DFT results

formula  space group  functional  remark  top optical phonon [cm-1]  measured
GdP  Fm-3m  r²SCAN  without LO-TO splitting  211  -
Cs2Mg(H2P2O7)2·2H2O  No. 2  r²SCAN  without LO-TO splitting  3529  -
Co2O(PO4)  No. 15  r2SCAN+U  without LO-TO splitting  1044  -
ordered HfSe1.5S0.5  No. 31  r2SCAN+rVV10  without LO-TO splitting  300  -
SmOF (samarium oxide fluoride)  No. 62  r²SCAN  without LO-TO splitting  549  -
Ti3C2N  No. 71  r²SCAN  without LO-TO splitting  685  -
Ba2SrWO6  No. 12  r²SCAN  without LO-TO splitting  812  -
Ni2Ge3O8  No. 12  r2SCAN+U  without LO-TO splitting  768  -
CsHS2O7  No. 2  r²SCAN  without LO-TO splitting  2805  -
SrIrP  No. 198  r²SCAN  without LO-TO splitting  413  -
InGaS3  No. 36  r2SCAN+rVV10  without LO-TO splitting  392  -
SrMoO4  Cmcm  r²SCAN  without LO-TO splitting  924  SrMoO4 (I41/a): highest zone-centre phonon 888 cm⁻¹ (spontaneous Raman)